Simulation summary

compound & symmetry & case & theory & result & experiment \\
\hline
Mo3Rh & No. 71 & - & optB88-vdW & heat of formation 0.08 eV per atom & - \\
Co2NiAl3 & No. 12 & - & r²SCAN+rVV10 & volume per atom 11.7 A^3/atom & - \\
W3Ir5 & No. 38 & lattice parameters set to V3Ir5 values & r2SCAN & lowest optical phonon frequency at Γ (imaginary shown as negative) 117.6 1/cm & - \\
Cs2PbF6 & No. 164 & at a pressure of 3 GPa & PBEsol & volume per atom 17.9 A^3/atom & - \\
osbornite (TiN) & - & (111) biaxial strain, ε = -2.4% & PBEsol & volume per atom 9.0 A^3/atom & unstrained TiN (Fm-3m): volume = 9.49 Å³/atom (diffraction) \\
Pt4S2Se5Te & No. 156 & (0001) biaxial strain, ε = +1% & LDA & DOS near EF (about ±0.4 eV) 0.296 states/eV per atom & - \\
In8PAs3Sb4 & R3m & - & r2SCAN & volume per atom 31.4 A^3/atom & - \\
As4S3O & No. 1 & (001) biaxial strain, ε = -1.5% & r²SCAN+D3(BJ) & lowest optical phonon frequency at Γ (imaginary shown as negative) 50.05 1/cm & - \\